DFT results

formula, symmetry, system, functional, remark, result, observed
Ni2MnIn, Fm-3m, -, GGA-PBE, -, mean density of states in a window of roughly ±0.2 eV centred on EF 0.688 states/eV per atom; mean Fermi speed 4.686 10⁵ m/s; electron spin polarization in an energy window around EF -34.59 %; highest spin magnetic moment among all atomic sites 3.548 Bohr magnetons, "ordered moment = 3.7 μB (for Mn, 15 K, XMCD)"
Au1 Cu3, -, "slab cut parallel to the (111) plane, thickness ~11 Å, Ag replacing the outermost Cu atoms", GGA-PBEsol, doubtful, mean density of states in a window of roughly ±0.2 eV centred on EF 0.365 states/eV per atom, -
tetragonal B1 Ni2, "I4/mcm, no. 140", "(101) slab, 8.0 Å thick", vdW-DF2, -, mean density of states in a window of roughly ±0.2 eV centred on EF 0.602 states/eV per atom, -
rhombohedral N2 Si1 Ti1, "R-3m, no. 166", "(11-20) slab, 5.6 Å thick", GGA-PBE, -, mean density of states in a window of roughly ±0.2 eV centred on EF 0.634 states/eV per atom, -
Ru1 Sc1, -, "slab cut parallel to the (110) plane, thickness ~9 Å, Ti replacing the outermost Sc atoms", DFT-LDA, -, mean density of states in a window of roughly ±0.2 eV centred on EF 0.879 states/eV per atom, -
trigonal Ge1 Si2 Sn1, "P3m1, no. 156", -, GGA-PBEsol, doubtful, mean density of states in a window of roughly ±0.2 eV centred on EF 0.116 states/eV per atom, -
1T-TaS2, -, -, GGA-PBE, -, mean density of states in a window of roughly ±0.2 eV centred on EF 0.466 states/eV per atom; mean Fermi speed 5.593 10⁵ m/s, -
B1 ZrN, -, "(001) slab, 15.9 Å thick", r²SCAN, -, mean density of states in a window of roughly ±0.2 eV centred on EF 0.326 states/eV per atom, -